Formula & Symmetry & System & Functional & Remark & Result & experiment \\
\hline
Cl1 K1 & - & (110) thin film, about 8 Å thick, with Rb for the outermost K & r2SCAN meta-GGA & - & E_vac − E_VBM 5.59 eV & - \\
wurtzite ZnO & - & - & PBE+D3(BJ) & - & V/N 12.2 Å³/atom & volume = 11.80 Å³/atom (diffraction) \\
FeCoPd & I4mm & (100) surface, 4.3 Å film & PET-OMat-S (machine-learned potential) & - & E_surf 1.89 J/m² & - \\
low quartz (SiO2) & - & (0001) slab, 5.5 Å film & HSE06@PBE & - & E_vac − E_VBM 9.61 eV & SiO2 (amorphous): ionisation energy = 9.4 eV \\
Nb1 O8 Sc2 Ta1 & P2 & - & DFT (PBE) & - & density ρ 5.717 g/cm3; average nearest-neighbour interatomic distance 1.959 Å; a 4.837 Å; lattice constant b 5.750 Å; c-axis length 5.137 Å; conventional unit-cell parameter β 91.19 deg & - \\
Al3 Ni2 Pd1 Y3 & P-6 & - & MACE-MPA-0 (machine-learned potential) & - & V/N 19.1 Å³/atom & - \\
Nb1 S4 W1 & R3m & neutral W-site vacancy (V_W), 24-atom cell, from the pure elements & SevenNet-0 (machine-learned potential) & doubtful: it includes the strain energy of another functional's geometry & formation enthalpy 4.41 eV & - \\
NbMoS4 & P-6m2 & Sc substituting for Nb, 1 in 4 & PET-OMat-S (machine-learned potential) & doubtful: it includes the strain energy of another functional's geometry & ΔE_sub -0.17 eV & - \\
As1 Na3 Se3 & P213 & - & r²SCAN+rVV10 & - & theoretical widest gap in the density of states around EF 2.315 eV; theoretical occupied-unoccupied gap 2.315 eV & - \\
ordered Cd0.5Zn0.5Te (11-20) surface & P3m1 & 4.4 Å film & DFT-LDA & - & E_vac − E_VBM 5.84 eV & - \\
YAl2Ge2 & P-3m1 & (11-20) surface, 4.2 Å film & PET-OMat-S (machine-learned potential) & - & E_surf 0.84 J/m² & - \\
ordered Al0.5Ga0.5N & P3m1 & neutral interstitial H (H_i), 36-atom cell & DFT (PBE) & doubtful & net spin magnetisation per cell 0.926 μB & - \\
Au2InGa2 & P63/mmc & neutral Au vacancy, 30-atom cell, from the pure elements & MACE-MPA-0 (machine-learned potential) & - & formation enthalpy 1.16 eV & - \\
Pd & Fm-3m & (111) surface, 11.2 Å film & optB86b-vdW & - & theoretical bandgap energy 0.00 eV & bulk Pd (Fm-3m): band gap = 0 eV (a metal, no gap) \\
MgHg4Te5 & I-4m2 & (100) surface, 6.9 Å film & DFT (PBEsol) & - & average nearest-neighbour interatomic distance 2.772 Å; slab thickness between the outermost nuclei 5.111 Å; minimum interatomic distance 2.735 Å & - \\
fcc Au (110) surface & - & 11.4 Å film & DFT (PBE) & doubtful: it includes the strain energy of another functional's geometry & E_surf 0.87 J/m² & Au (fcc, Fm-3m): mean surface energy = 1.4 J/m² (solid surface tension) \\
ilmenite-type NaNbO3 & R-3 & neutral interstitial O (O_i), 40-atom cell & DFT (PBEsol) & - & largest host-atom relaxation distance 0.936 Å & - \\
Cd1 Hg3 S1 Se1 Te2 & Cm & - & MACE-MPA-0 (machine-learned potential) & - & highest Γ-point phonon frequency of the simulation cell 220.6 cm^-1; ΔH_mix relative to CdHg3Se2Te2 (Cmm2) and CdHg3S2Te2 (Cmm2) 0.848 meV atom⁻¹ & - \\
Ag1 Li2 Na5 O4 & C2/m & - & MACE-MPA-0 (machine-learned potential) & doubtful: the cell and its end members may not have kept one structure & ΔH_mix relative to LiAg3O2 (Ibam) and LiNa3O2 (Ibam) -52.23 meV atom⁻¹ & - \\
MnNi2Ge2 & Cmcm & (001) surface, 14.9 Å film & DFT (PBEsol) & - & WF 4.80 eV & - \\
Al1 Cu2 In1 O4 & R-3m & neutral interstitial Li (Li_i), 32-atom cell, from the pure elements & DFT (PBEsol) & doubtful: it includes the strain energy of another functional's geometry & formation enthalpy -0.27 eV & - \\
ordered Mg0.5Zn0.5O & R-3m & Cu substitutional on Mg (Cu_Mg), under -1.6% of biaxial strain in the (0001) plane ({111} on the underlying cubic axes), 1 in 7 & DFT (PBE) & - & net spin magnetisation per cell 0.998 μB; maximum local spin moment 0.565 μB & - \\
Nb2WTa2 & Fmm2 & - & DFT (PBE) & - & theoretical bandgap energy 0.00 eV & - \\
Hf1 S2 Se2 Zr1 & - & 2D slab & r2SCAN meta-GGA & - & theoretical bandgap energy 1.00 eV & - \\
WS2 & P63/mmc & sheet, 5 layers & HSE06@PBE & - & conduction band minimum below the vacuum level 3.77 eV & WS2 (R3m): electron affinity = 3.62 eV (film, 1 layer, inverse photoemission with UPS) \\
Ta2O5 & Cmmm & (010) surface, 19.5 Å film & PBE0@PBE & - & conduction band minimum below the vacuum level 3.71 eV & Ta2O5 (phase not stated): electron affinity = 3.3 eV \\
As1 Nb2 P3 Ta2 & Pmm2 & - & AM05 & - & DOS near EF (about ±0.4 eV) 0.225 states/eV per atom & - \\
Heusler ScCu2In (110) surface & Fm-3m & 6.7 Å film & DFT (PBE) & doubtful: it includes the strain energy of another functional's geometry & E_surf 1.25 J/m² & - \\
Cd2 Mg1 S4 Zn1 (010) surface & Cm & 10.0 Å film & PBEsol+D3 & - & conduction band minimum below the vacuum level 3.81 eV & - \\
NbWS3Te & P3m1 & - & PBE+D3(BJ) & doubtful & DOS near EF (about ±0.4 eV) 0.483 states/eV per atom & - \\
Ge1 N4 Si2 & Pm & neutral N-site vacancy (V_N) (site 4 of 8), 28-atom cell, from the pure elements & DFT (PBE) & - & formation enthalpy 4.33 eV & - \\
C1 Ge7 & P-43m & - & DFT (PBE) & - & V/N 20.6 Å³/atom & - \\